Calculated properties

PET-OMat-S (machine-learned potential) run on GePb₅ (No. 156) (remark: without LO-TO splitting) finished: highest optical phonon frequency at Γ = 155 cm^-1
PBE+D2 run on antifluorite dilithium telluride (remark: without LO-TO splitting) finished: highest optical phonon frequency at Γ = 364 cm^-1
PET-OMat-S (machine-learned potential) run on AgCuAl3 (P3m1) (remark: without LO-TO splitting) finished: highest optical phonon frequency at Γ = 320 cm^-1
PBE+D3(BJ) run on ordered W₀.₅Mo₀.₅S₀.₇₅Se₁.₂₅ (No. 156) (remark: without LO-TO splitting) finished: highest optical phonon frequency at Γ = 436 cm^-1
PET-OMat-S (machine-learned potential) run on ordered In₀.₅Al₀.₅P₀.₅Sb₀.₅ (No. 25) (remark: without LO-TO splitting) finished: highest optical phonon frequency at Γ = 352 cm^-1
MACE-MPA-0 (machine-learned potential) run on cubic barium metatitanate (No. 221), under biaxial strain of -4.5% in the (001) plane, other dimensions fixed (remark: without LO-TO splitting) finished: highest optical phonon frequency at Γ = 537 cm^-1 [lab value: unstrained BaTiO3 (P4mm): highest zone-centre phonon 515 cm⁻¹ (single crystal, Raman)]
MACE-MPA-0 (machine-learned potential) run on palladium mercury carbide Pd₃HgC (No. 221) (remark: without LO-TO splitting) finished: highest optical phonon frequency at Γ = 139 cm^-1
DFT (PBEsol) run on TiGe₂O₆ (No. 5) (remark: without LO-TO splitting) finished: highest optical phonon frequency at Γ = 944 cm^-1
DFT (PBE) run on manganese zinc telluride MnZnTe₂ (No. 166) (remark: without LO-TO splitting) finished: highest optical phonon frequency at Γ = 192 cm^-1
PET-MAD-S 1.6 (machine-learned potential) run on hafnium(III) nitride (No. 194), (0001) plane strained biaxially by -2% (remark: without LO-TO splitting) finished: highest optical phonon frequency at Γ = 641 cm^-1
DFT (PBEsol) run on nickel sodium fluoride NiNaF₃ (No. 221) (remark: doubtful; without LO-TO splitting) finished: highest optical phonon frequency at Γ = 528 cm^-1
DFT (PBE) run on GaAl2N3 (P3m1) (remark: without LO-TO splitting) finished: highest optical phonon frequency at Γ = 762 cm^-1
PET-OMat-S (machine-learned potential) run on Au6GaSi2 (P-62m) (remark: without LO-TO splitting) finished: highest optical phonon frequency at Γ = 188 cm^-1
MACE-MPA-0 (machine-learned potential) run on hafnium vanadium carbide Hf₄VC₅ (No. 139) (remark: without LO-TO splitting) finished: highest optical phonon frequency at Γ = 714 cm^-1
PET-OMat-S (machine-learned potential) run on ordered ZrMo₀.₅W₀.₅Fe₄ (No. 156) (remark: without LO-TO splitting) finished: highest optical phonon frequency at Γ = 338 cm^-1
DFT (PBE) run on sodium copper telluride NaCuTe (No. 129) (remark: without LO-TO splitting) finished: highest optical phonon frequency at Γ = 154 cm^-1
PET-OMAD-S (machine-learned potential) run on calcium gallium arsenide CaGa₂As₂ (No. 166), -1% uniaxial strain parallel to [112̄0] (remark: without LO-TO splitting) finished: highest optical phonon frequency at Γ = 272 cm^-1
PBE+D3(BJ) run on SnSSe, 2D sheet, in-plane ε_xx = ε_yy = +4.8% (remark: without LO-TO splitting) finished: highest optical phonon frequency at Γ = 291 cm^-1
DFT (PBE) run on InAlAsSb (Pmm2), +1.5% biaxial strain in the (100) plane, other dimensions held (remark: without LO-TO splitting) finished: highest optical phonon frequency at Γ = 306 cm^-1
PET-MAD-S 1.6 (machine-learned potential) run on SnSiGe2O8 (P2/m) (remark: without LO-TO splitting) finished: highest optical phonon frequency at Γ = 872 cm^-1
PET-OMat-S (machine-learned potential) run on ScCuSTe (No. 25), -3% uniaxial strain parallel to [001] (remark: without LO-TO splitting) finished: highest optical phonon frequency at Γ = 368 cm^-1
PET-OMat-S+D3(BJ) (machine-learned potential) run on ordered Mg₀.₅Zn₀.₅Se (No. 186), (0001) plane strained biaxially by +1.2% (remark: without LO-TO splitting) finished: highest optical phonon frequency at Γ = 326 cm^-1
PBE+D3(BJ) run on ordered GaSe₀.₅S₀.₅ (No. 187) (remark: without LO-TO splitting) finished: highest optical phonon frequency at Γ = 341 cm^-1 [lab value: GaSe0.5S0.5 (alloy, layered hexagonal, P63/mmc): highest zone-centre phonon 340 cm⁻¹ (Raman spectroscopy)]
DFT (PBE) run on TiCoAl2 (Fm-3m) (remark: without LO-TO splitting) finished: highest optical phonon frequency at Γ = 349 cm^-1
DFT (PBE) run on cubic sodium monosulfide, (001) plane strained biaxially by -1.6% (remark: without LO-TO splitting) finished: highest optical phonon frequency at Γ = 210 cm^-1
DFT (PBEsol) run on strontium scandium niobium oxide Sr₂ScNbO₆ (No. 25) (remark: without LO-TO splitting) finished: highest optical phonon frequency at Γ = 782 cm^-1
DFT (PBEsol) run on LiC (Immm) (remark: without LO-TO splitting) finished: highest optical phonon frequency at Γ = 1886 cm^-1 [lab value: highest zone-centre phonon 1872 cm⁻¹ (powder, Raman at room temperature)]
MACE-MPA-0 (machine-learned potential) run on MgMoO4 (I41/amd) (remark: without LO-TO splitting) finished: highest optical phonon frequency at Γ = 916 cm^-1
GFN1-xTB (tight binding) run on B₄P₂AsSb (No. 25), -1% uniaxial strain parallel to [001] (remark: without LO-TO splitting) finished: highest optical phonon frequency at Γ = 749 cm^-1
MACE-MPA-0 (machine-learned potential) run on WHfSi2 (Pmc21) (remark: doubtful: it relaxed to a cell whose proportions differ from the given one's by over 8%; without LO-TO splitting) finished: highest optical phonon frequency at Γ = 389 cm^-1
PET-OMat-S (machine-learned potential) run on Mg-Pd-Ag compound Mg₂PdAg (No. 123) (remark: without LO-TO splitting) finished: highest optical phonon frequency at Γ = 268 cm^-1
SevenNet-0 (machine-learned potential) run on SnTi3CGe3 (Cm) (remark: doubtful: it relaxed to a cell whose proportions differ from the given one's by over 8%; without LO-TO splitting) finished: highest optical phonon frequency at Γ = 594 cm^-1